tetragonal NbTbBa$_{2}$O$_{6}$ (I4/m) / HSE06+D3 / formation energy: -3.30 eV/atom
scheelite-type WBaO$_{4}$ (I4$_{1}$/a) / HSE06 / isotropic shear modulus: 25.6 GPa / isotropic Young's modulus: 67.2 GPa / isotropic Poisson's ratio: 0.310 / elastic constant C11: 94.8 GPa / elastic constant C12: 50.7 GPa / elastic constant C13: 40.4 GPa
half-Heusler CoHfSb / LDA / lattice constant a: 5.941 Å; vs measured: a = 6.04 Å
tetragonal In$_{5}$RhCe (P4/mmm) / PBE / spin moment of Ce: 0.70 μB; vs measured: ordered moment 0.8 μB (for Ce, incommensurate helix, moments in a-b plane)
B33 PtHf / HSE06+D3 / lattice constant a: 3.278 Å / lattice constant b: 10.237 Å / lattice constant c: 4.269 Å
orthorhombic Sn$_{3}$CdCs$_{2}$Se$_{8}$ (P2$_{1}$2$_{1}$2$_{1}$) / r2SCAN / lattice constant a: 8.051 Å / lattice constant b: 13.147 Å; vs measured: a = 7.934, b = 12.734, c = 18.539 Å (293 K, diffraction, on the paper's own axes)
tetragonal InBa$_{3}$S$_{4}$Cl (I4/mcm) / r2SCAN / cohesive energy: 4.50 eV per atom
orthorhombic Eu$_{3}$Sb$_{4}$S$_{9}$ (Pnma) / r2SCAN, corrected for spin-orbit coupling / formation energy: -1.12 eV/atom
Na2Zn3(SeO3)4 (C2/c), on the r2SCAN structure / DD-r2SCANH with spin-orbit coupling / calculated band gap: 6.72 eV
wakefieldite (VYO$_{4}$) / HSE06 / lattice constant a: 7.124 Å / lattice constant c: 6.263 Å; vs measured: a = 7.133, c = 6.291 Å (zircon, single crystal)
AlTa$_{4}$C$_{3}$ MAX phase / vdW-DF2 (remark: without LO-TO splitting) / highest zone-center phonon frequency: 652 cm-1; vs measured: highest zone-centre phonon 685 cm⁻¹ (α, highest Raman-active mode, E1g, Raman spectroscopy)
CaCl2-type CaBr$_{2}$ / r2SCANh / formation energy: -2.35 eV/atom; vs measured: formation enthalpy -682.8 kJ/mol
monoclinic CrNaSi$_{2}$O$_{6}$ (C2/c) / SCAN / lattice constant a: 9.565 Å / lattice constant b: 8.689 Å / lattice constant c: 5.268 Å / cell angle β: 107.73 degrees; vs measured: a = 9.579, b = 8.722, c = 5.267 Å (single crystal, 297 K, single-crystal X-ray diffraction, on the paper's own axes)
chalcopyrite GaCuSe$_{2}$ / r2SCAN+D3 / elastic constant C33: 99.9 GPa / elastic constant C44: 44.7 GPa / elastic constant C66: 45.1 GPa
monoclinic YCd$_{4}$O$_{10}$B$_{3}$ (Cm) / LDA / lattice constant a: 7.802 Å / lattice constant b: 15.468 Å / lattice constant c: 3.441 Å / cell angle β: 99.71 degrees
rutile NiF$_{2}$ (P4$_{2}$/mnm) / r2SCAN / volume: 11.1 Å³/atom; vs measured: volume 11.11 Å³/atom (diffraction)
Cs2AgBiBr6 (Fm-3m) / RPBE / elastic constant C33: 16.3 GPa / elastic constant C44: 6.0 GPa / elastic constant C66: 6.0 GPa; vs measured: C44 10.1 GPa (single crystal, 293 K, Brillouin light scattering)
Li2WO3(TeO3) (P21/c) / r2SCAN0 / volume: 12.0 Å³/atom; vs measured: volume 12.21 Å³/atom (293 K, diffraction)
spinel Sn$_{3}$N$_{4}$ (Fd$\bar{3}$m) / AM05 / isotropic shear modulus: 99.4 GPa / isotropic Young's modulus: 251 GPa / isotropic Poisson's ratio: 0.262 / elastic constant C11: 264 GPa / elastic constant C12: 132 GPa / elastic constant C13: 132 GPa; vs measured: shear modulus 64 GPa (γ, spinel, nanoindentation)
CsYZnSe3 (Cmcm) / LAK / formation energy: -1.63 eV/atom
lawrencite (FeCl2) (R-3m) / r2SCAN / cohesive energy: 3.52 eV per atom; vs measured: cohesive energy 3.47 eV per atom (heats of formation)
perovskite MgKF$_{3}$ / B3LYP / lattice constant a: 4.022 Å; vs measured: a = 4.01 Å (E2_1 (perovskite type))
B1 PbSe / BLYP (remark: of the electrons alone, at long wavelengths) / refractive index: 4.23 / birefringence: 0.000; vs measured: refractive index 4.75 (at 10000 nm, 300 K)
bytízite (Cu$_{3}$SbSe$_{3}$) / B3LYP / calculated band gap: 2.04 eV; vs measured: optical gap 0.95 eV (roughly, from a Tauc plot for an indirect gap, at room temperature, by optical absorption, on a powder)
orthorhombic Rh$_{2}$Si (Pnma) / HSE06+D3 / spin moment of Rh: 0.25 μB
trigonal Nb$_{2}$Mn$_{4}$O$_{9}$ (P$\bar{3}$c1) / HSEsol / static dielectric constant: 17.7; vs measured: static permittivity 16 (at microwave frequency)
MnNi (P4/mmm), on the r2SCAN structure / RPA / cohesive energy: 3.54 eV per atom
spinel Cr$_{2}$HgS$_{4}$ / vdW-DF2 / calculated band gap: 0.00 eV; vs measured: optical gap 1.4 eV (spinel, 298 K)
1T-TiSe$_{2}$ / OFR2 / isotropic shear modulus: 22.5 GPa / isotropic Young's modulus: 54.7 GPa / isotropic Poisson's ratio: 0.217 / elastic constant C11: 114 GPa / elastic constant C12: 25.8 GPa / elastic constant C13: 10.3 GPa; vs measured: C11 120 GPa, C12 42 GPa
MoSi2-type Al$_{2}$Os / BEEF-vdW, with its ensemble's spread / formation energy: -0.56 eV/atom
tetragonal V$_{5}$Si$_{3}$ (I4/mcm) / r2SCAN / spin moment of V: 0.00 μB
perovskite CoKF$_{3}$ (Pm$\bar{3}$m) / PBE+D3 (remark: of the electrons alone, at long wavelengths) / refractive index: 1.75 / birefringence: 0.000; vs measured: refractive index 1.475 (at 589 nm)